Calculated properties

r2SCAN meta-GGA run on In2Na2GeSe6 (#9) finished: volume = 29 Å³/atom; vs experiment: volume = 28.33 Å³/atom (293 K, diffraction)
PBE+D3 run on Ti2Yb2O7 (#227) finished: isotropic shear modulus = 97.2 GPa, isotropic Young's modulus = 248 GPa, isotropic Poisson's ratio = 0.273, elastic constant C11 = 323 GPa, elastic constant C12 = 111 GPa, elastic constant C13 = 111 GPa
r2SCAN+rVV10 run on BiAgP2Se6 (#148) finished: energy of formation = -0.2 eV/atom
SCAN run on zincblende BP (remark: without LO-TO splitting) finished: top optical phonon = 823 cm-1; vs experiment: highest zone-centre phonon = 794 cm⁻¹ (zinc blende, 300 K, Raman scattering)
revPBE run on α-KNO3 finished: static permittivity = 6; vs experiment: static permittivity = 5 (293 K)
DFT (PBEsol) run on BaNd2ZnO5 (I4/mcm) finished: volume = 14 Å³/atom; vs experiment: volume = 14.72 Å³/atom (diffraction)
r2SCAN+rVV10 run on kyawthuite (BiSbO4) finished: cohesive energy = 4.38 eV per atom
DFT-LDA run on eulytite (Bi4Si3O12) finished: bulk modulus = 76 GPa
rev-vdW-DF2 run on andradite (Fe2Ca3Si3O12) (remark: in its own antiferromagnetic order) finished: net moment = 0.0 μB/atom
OFR2 run on ZnTe (#216) finished: isotropic shear modulus = 24.6 GPa, isotropic Young's modulus = 63.3 GPa, isotropic Poisson's ratio = 0.284, elastic constant C11 = 70.0 GPa, elastic constant C12 = 38.2 GPa, elastic constant C13 = 38.2 GPa; vs experiment: shear modulus = 23.4 GPa, Young's modulus = 61.3 GPa (bulk sample, nanoindentation), Poisson's ratio = 0.3 (isotropic average of measured elastic constants), C11 = 71.5 GPa (cubic, single crystal, 298 K), C12 = 40.9 GPa (cubic)
HSE06+D3 run on BGO (Bi4Ge3O12) (remark: of the electrons alone, at long wavelengths) finished: refractive index = 1.99, birefringence = 0.000; vs experiment: refractive index = 2.15 (undoped)
vdW-DF-cx run on La3Ni (Pnma) finished: net moment = 0.0 μB/atom
DFT (PBEsol) run on defect chalcopyrite Ga2ZnS4 finished: volume = 20 Å³/atom
BLYP run on Ni12LaB6 (#36) finished: lattice constant a = 9.757 Å, lattice constant b = 7.538 Å, lattice constant c = 11.282 Å; vs experiment: a = 9.598, b = 7.414, c = 11.075 Å (diffraction, on the paper's own axes)
HSEsol run on AsSeI (#14) finished: calculated least direct gap = 2.16 eV
DFT (PBE) run on Th3P4-type La3S4 finished: net moment = 0.0 μB/atom
PBE+U run on rutile NiF2 (P42/mnm) finished: longitudinal speed of sound = 5.92 km/s, transverse speed of sound = 3.03 km/s, Debye temperature = 434 K; vs experiment: longitudinal speed of sound = 6.147 km/s (rutile, 300 K, isotropic Hill average from single-crystal elastic constants, ultrasonic pulse), transverse speed of sound = 3.088 km/s (rutile, 300 K, isotropic Hill average from single-crystal elastic constants, ultrasonic pulse), Debye temperature = 459 K (single crystal, from elastic constants)
DFT-LDA run on orthoferrite SmFeO3 (Pnma) (remark: 4f moments left out) finished: spin moment of Fe = 1.97 μB; vs experiment: ordered moment = 3.692 μB (single crystal, for Fe, single-crystal neutron diffraction at 300 K)
BEEF-vdW run on AlB2-type HfB2 (P6/mmm) finished: volume = 10 Å³/atom; vs experiment: volume = 9.90 Å³/atom (diffraction)
r2SCAN+D3 run on double perovskite Ba2MgWO6 (Fm-3m) finished: volume = 13 Å³/atom; vs experiment: volume = 13.35 Å³/atom (diffraction)
optB88-vdW, Reuss's bound, as under hydrostatic pressure run on Cs2W3O9(TeO3) (P63) finished: bulk modulus = 50 GPa
r2SCAN0 run on dioptase (CuSiO3·H2O) finished: bulk modulus = 105 GPa
revPBE run on h-MnLuO3 (#185) finished: net moment = 0.3 μB/atom
r2SCAN+D4 run on cementite (Fe3C) (Pnma) finished: net moment = 1.7 μB/atom; vs experiment: saturation moment per atom = 1.2 μB (cementite, 291 K, average per Fe atom at 18 C)
r2SCAN+D4 run on YLF (YLiF4) finished: calculated band gap = 9.0 eV; vs experiment: band gap = 10.3 eV (scheelite, single crystal)
revPBE+D3 run on ε-TeI4 finished: energy of formation = -0.1 eV/atom; vs experiment: TeI4 (phase not stated): formation enthalpy = -42.16 kJ/mol (298.15 K, e.m.f.)
r2SCAN meta-GGA run on rocksalt ScN finished: energy of formation = -2.2 eV/atom; vs experiment: formation enthalpy = -75 kcal/mol (298 K)
revTPSS run on AuSc (#221) finished: energy of formation = -0.8 eV/atom; vs experiment: formation enthalpy = -152 kJ/mol
DFT-LDA run on rhombohedral Bi2Te3 (#166) finished: bulk modulus = 41 GPa; vs experiment: bulk modulus = 28.1 GPa (powder, equation-of-state fit below 3.2 GPa)
PBE+U run on FeO (#225) finished: energy of formation = -1.5 eV/atom; vs experiment: formation enthalpy = -265 kJ/mol (298 K)
MS2 run on rocksalt SrTe (#225) finished: energy of formation = -1.8 eV/atom
MS2 run on Th2Cu3K3S7 (#63) finished: lattice constant a = 4.023 Å, lattice constant b = 14.263 Å, lattice constant c = 24.411 Å